DFT results

Crystal & Symmetry & Case & Theory & Remark & Result & lab value \\
\hline
Heusler MnNi2Ge & - & pressure: 7.5 GPa & DFT-LDA & - & atomic volume 10.9 Å3/atom & - \\
ZrAs2 & Pnma & +1.5% biaxial strain in the (100) plane & DFT (PBE) & - & N(E) within ~0.4 eV of E_F 0.205 states/eV per atom; E_strained − E_unstrained 5.710 meV atom⁻¹; average in-plane normal stress (+ tensile, − compressive) 3.022 GPa & - \\
HfZrO4 & P21/c & - & DFT (PBE) & doubtful: it includes the strain energy of another functional's geometry & E_f -3.49 eV per atom & - \\
Li2TeO4 & Cmcm & - & DFT (PBE) & - & conduction-band effective mass 0.57 mₑ & - \\
Sc2InAl3Mg3O12 & Cm & +1.5% (001) biaxial strain & DFT (PBEsol) & doubtful & direction-averaged hole mass m_h (harmonic mean) 2.273 mₑ & - \\
L10 FePd & P4/mmm & - & DFT (PBEsol) & - & N(E) within ~0.2 eV of E_F 0.691 states/eV per atom; avg. Fermi velocity v_F 4.644 10⁵ m/s; DOS spin polarization near E_F -60.66 %; highest spin magnetic moment among all atomic sites 3.002 Bohr magnetons & ordered moment = 3.01 μB (for Fe, extrapolated from room temperature to 0 K, by neutron diffraction) \\
ordered Mg0.375Zn0.625O & P3m1 & P3m1-type order, 25% pairs of dissimilar atoms & DFT (PBEsol) & - & total energy with respect to the P3m1 configuration with 12% unlike-atom pairs -1.328 meV atom⁻¹ & - \\
Ti2TaVS8 & Cmm2 & +0.5% biaxial strain in the (100) plane & DFT (PBEsol) & - & unit-cell edge length a 8.198 angstrom; lattice parameter b 8.311 angstrom; unit-cell edge length c 6.633 angstrom; ρ 4.293 g/cm³; mean nearest-neighbor separation 2.336 angstrom; smallest first-neighbour distance of vanadium 2.286 angstrom & - \\
KBaZrNbO6 & F-43m & +1.6% (001) biaxial strain & DFT (PBEsol) & without LO-TO splitting & highest optical phonon frequency at Γ 811 cm⁻¹ & - \\
SiSn & Pm-3m & - & DFT (PBEsol) & - & avg. Fermi velocity v_F 13.62 10⁵ m/s; E − E(R3m) 235.4 meV atom⁻¹ & - \\
MgCdZnO3 & P3m1 & uniaxially strained by +1.5% along [1-100] & GLLB-SC & doubtful & direction-averaged hole mass m_h (harmonic mean) 1.476 mₑ & - \\
Cd2Mg3Se2Te3 & Cm & - & BLYP & doubtful: it includes the strain energy of another functional's geometry & E_f -0.94 eV per atom & - \\
rutile TiO2 & - & - & DFT (PBEsol) & - & direction-averaged optical dielectric constant 7.883; isotropically averaged refractive index n(λ → ∞) 2.808; birefringence Δn (n_e − n_o) 0.253 & electronic permittivity = 7.37 (rutile, weighted mean over directions), refractive index = 2.7 (rutile, pigment), size of the birefringence = 0.287 (rutile, at 589 nm) \\
SbNi6PO12 & F-43m & - & PBE+U & - & atomic volume 10.4 Å3/atom & - \\
Ir3Rh & C2/m & shear strain of +1.12% between the [100] and [010] directions & DFT (PBEsol) & - & N(E) within ~0.2 eV of E_F 0.973 states/eV per atom; E_strained − E_unstrained 1.067 meV atom⁻¹; shear component of the stress tensor 2.176 GPa & - \\
BaFe2ZrO6 & R3 & - & DFT (PBE) & doubtful: it includes the strain energy of another functional's geometry & E_f -2.16 eV per atom & - \\
Ta2Cr2TiC5 & I4/mmm & on the lattice of Ta2W2TiC5 & DFT (PBEsol) & - & N(E) within ~0.2 eV of E_F 0.502 states/eV per atom; DOS spin polarization near E_F 50.36 %; highest spin magnetic moment among all atomic sites 1.839 Bohr magnetons & - \\
Sc3TiN4 & Pm-3m & - & LDA (VWN) & doubtful & N(E) within ~0.2 eV of E_F 0.157 states/eV per atom & - \\
α-quartz SiO2 & P3121 & -3% biaxial strain in the (0001) plane & non-SCC DFTB (tight binding) & - & atomic volume 11.6 Å3/atom & unstrained SiO2 (P3121): volume = 12.58 Å³/atom (diffraction) \\
TaNb2CO2 & Cm & - & DFT (PBE) & - & average distance from the O site to its 6 nearest neighbors 2.293 angstrom & - \\
WMoS4 & P-3m1 & - & rev-vdW-DF2 & - & E_f -1.00 eV per atom & - \\
AgInTe2 & I-42d & - & DFT (PBE) & - & atomic volume 35.1 Å3/atom & volume = 33.02 Å³/atom (diffraction) \\
cubic LaTiO3 & Pm-3m & -2.4% biaxial strain in the (001) plane & r2SCAN meta-GGA & - & atomic volume 11.8 Å3/atom & unstrained LaTiO3 (Pm-3m): volume = 12.05 Å³/atom (diffraction) \\
LiAg2Al & P4/mmm & P4/mmm-type order, 33% pairs of dissimilar atoms & r2SCAN meta-GGA & - & atomic volume 15.5 Å3/atom & LiAg2Al (Fm-3m): volume = 15.74 Å³/atom (diffraction) \\
SrInGe & Pnma & - & DFT (PBEsol) & - & distance from Sr to its farthest first-shell neighbor 3.778 angstrom & - \\
Sc3In2N5 & I4/mmm & - & DFT (PBEsol) & - & calculated bandgap energy 0.22 eV & - \\
PbMg3S4 & R3m & - & DFT (PBE) & - & conduction-band effective mass 0.81 mₑ & - \\
1T-TiSe2 & - & +2% (0001) biaxial strain & DFT-LDA & - & lowest zone-centre optic mode frequency (negative when imaginary) 142.1 cm⁻¹ & - \\
rock salt SrSe & Fm-3m & uniaxially strained by -1.2% along [001] & PBE0 & - & calculated bandgap energy 4.09 eV & unstrained SrSe (NaCl type, Fm-3m): optical gap = 3.73 eV (300 K, absorption edge) \\
VPt7Si5Ge3 & Pm & - & DFT (PBEsol) & - & atomic volume 15.2 Å3/atom & - \\
HfZr2GeO8 & Amm2 & pressure: 1.5 GPa & DFT (PBEsol) & - & calculated bandgap energy 2.58 eV & - \\
Sc2AlN3 & Immm & - & DFT (PBE) & - & lowest zone-centre optic mode frequency (negative when imaginary) 63.70 cm⁻¹; direction-averaged optical dielectric constant 9.060 & - \\